DFT results

Compound, Symmetry, Case, Theory, Average volume per atom [Å³ per atom], experiment
In5P4Sb, Cm, -, PBEsol+D3(BJ), 27, -
HfRuIrAl intermetallic, F-43m, -, LAK, 16, -
BeLi2SiTe4, I-4, -, PET-OMat-S (machine-learned potential), 28, -
InGaAsSb, Cc, -, DFT (LDA), 28, -
V3Mo, Immm, -, PET-OMAD-S (machine-learned potential), 14, -
Au7Cu intermetallic, Fm-3m, -, vdW-DF3-opt1, 17, -
Al4Sb3As, R-3m, -, r2SCAN+SOC, 22, -
HgBiAs, R3m, -, DFT (PBEsol), 28, -
NiMoO3 (nickel molybdenum oxide), R-3, biaxially strained by -2% in the (0001) plane, hybrid DFT (HSE06), 10, -
Hf3Ti2In intermetallic, Cmmm, at 3 gigapascals, DFT (r2SCAN), 20, -
PdAuZn10 intermetallic, C2/m, -, hybrid DFT (HSE06), 15, -
Zr2TiVN4 (zirconium titanium vanadium nitride), P3m1, -, hybrid DFT (HSE06), 10, -
ScAl3N4 (scandium aluminum nitride), Amm2, at 5 gigapascals, DFT (r2SCAN), 11, -
AuCuInGaSe4, I-4, -, PET-OMat-S (machine-learned potential), 25, -
Re2Se3Te, P-6m2, -, DFT (LDA), 20, -
GeSi2, P-3m1, biaxially strained by -1.5% in the (0001) plane, PET-OMat-S (machine-learned potential), 21, -
NaTbO2 (sodium terbium oxide), I41/amd, -, DFT (r2SCAN), 14, -
NiGaO3, P63/mmc, -0.5% biaxial strain in the (11-20) plane, DFT (r2SCAN), 10, -
NaZnSb, F-43m, -, r2SCAN+D3(BJ), 24, NaZnSb (P4/nmm): volume 24.61 Å³/atom (diffraction)
H4SnP2F2, C2/m, -, PET-OMAD-S+D3(BJ) (machine-learned potential), 14, -
MoAl4 intermetallic, I4/m, -, DFT (PBEsol), 15, -
Ba2N2Br, C2/c, "ε_[100] = -0.8%, uniaxial", DFT (PBEsol), 24, -
normal spinel CuGa2O4, -, -, rVV10, 11, -
Zr3Pt2, P-3m1, -, rSCAN, 22, -